Calculations on Eu<sub>2</sub>PtAu (space group Fm-3m) ((001) in-plane biaxial strain of -1.2%) with GGA-PBEsol yield a theoretical density of 12.78 g/cm³, an average nearest-neighbor distance ⟨d<sub>NN</sub>⟩ of 3.086 Å, a shortest Au–X distance (X in the first shell) of 3.086 Å, a longest center-to-vertex distance in the Au coordination polyhedron of 3.086 Å and a strain perpendicular to the (001) plane of 1.422 %.
Calculations on WO3 (space group P4/nmm) (-3% biaxial strain in the (110) plane) with GGA-PBE yield a total energy per atom referenced to zero strain of 40.99 meV atom⁻¹ and an average in-plane normal stress (+ tensile, − compressive) of -16.43 GPa.
With GGA-PBE, we obtain for ordered Ba<sub>0.5</sub>Sr<sub>0.5</sub>HfO<sub>3</sub> (space group P4/mmm) (uniaxial strain ∥ [001]: -2%) an electron effective mass of 0.46 m0.
With GGA-PBE, we obtain for TaTi<sub>7</sub>Si<sub>8</sub> (space group Pmmm) an electronic DOS in a window of about ±0.4 eV centered on the Fermi energy of 0.604 states/eV per atom.
With rev-vdW-DF2, we obtain for ordered Sc<sub>1.5</sub>Al<sub>0.5</sub>BN<sub>3</sub> (space group Cm) a formation energy per atom of -1.19 eV per atom.
Calculations on BaPbW<sub>2</sub>O<sub>8</sub> (space group I-4) with HSE06@PBE yield a theoretical VBM–CBM gap of 5.01 eV.
With SCAN, we obtain for In<sub>3</sub>ScO<sub>6</sub> (space group R32) (remark: doubtful: it includes the strain energy of another functional's geometry) a ΔE relative to the R3 configuration of -0.458 meV atom⁻¹.
With GGA-PBE, we obtain for IrNi3Ge2Si2 (space group Pm) (+2% biaxial strain in the (001) plane) an electronic DOS in a window of about ±0.2 eV centered on the Fermi energy of 0.320 states/eV per atom, a total energy per atom referenced to zero strain of 8.141 meV atom⁻¹ and an average in-plane normal stress (+ tensile, − compressive) of 4.481 GPa.
With GGA-PBEsol, we obtain for delafossite CuRhO<sub>2</sub> a theoretical density of 7.141 g/cm³, an average nearest-neighbor distance ⟨d<sub>NN</sub>⟩ of 1.877 Å, an a of 3.071 Å, a lattice parameter c of 16.95 Å and a mean bond length between the Cu site and its 2 nearest neighbours of 1.823 Å. Measurements on CuRhO2 (R-3m) find a = 3.075, c = 17.165 Å (diffraction).
Calculations on ordered Zr<sub>0.5</sub>Ti<sub>0.5</sub>Se<sub>2</sub> (space group P-4m2) (under 0.5 GPa pressure) with PET-OMAD-S (machine-learned potential) yield a cell volume per atom of 21.9 Å3/atom. In experiments on Zr0.5Ti0.5Se2 (P2/m) at ambient pressure, the volume is 23.13 Å³/atom (diffraction).
Calculations on B1-MoN with DFT-LDA (remark: doubtful: it includes the strain energy of another functional's geometry) yield a ΔE relative to the NiAs-type structure of 397.0 meV atom⁻¹.
Calculations on BaTe2 (space group I4/mcm) (+1% biaxial strain in the (001) plane) with PET-OMAD-S (machine-learned potential) (remark: without LO-TO splitting) yield a highest-frequency Γ mode without LO–TO splitting of 172 1/cm.